Calculated properties

| compound | space group | method | net magnetization [μ_B/atom] | experiment |
|---|---|---|---|---|
| Li4Mn5O10 | P-1, no. 2 | r2SCAN+U | 0.00 | - |
| Sc4AsP2 | Cmcm, no. 63 | r²SCAN | 0.00 | - |
| FeNi3 | R-3m | r²SCAN | 1.23 | FeNi3 (Pm-3m): saturation moment per atom 1.183 μB (magnetic induction) |
| Y5Te | P4/mmm | r²SCAN | 0.00 | - |
| Mg14TiZn | P-6m2, no. 187 | r²SCAN | 0.00 | - |
| Mg2Ti | P-3m1, no. 164 | r²SCAN | 0.00 | - |
| La2CoSb4 | P-4m2, no. 115 | r2SCAN+rVV10 | 0.00 | - |
| Y3Rh | Pnma, no. 62 | r²SCAN | 0.13 | - |
| V8Al | I4/mmm, no. 139 | r²SCAN | 0.00 | - |
| Rb3AgPu2S6 | C2/m, no. 12 | r2SCAN+rVV10 | 0.00 | - |
| Zr6Co16Al7 | Fm-3m, no. 225 | r²SCAN | 0.02 | - |
| Ba2CuTe2F2 | P-4m2, no. 115 | r2SCAN+rVV10 | 0.00 | - |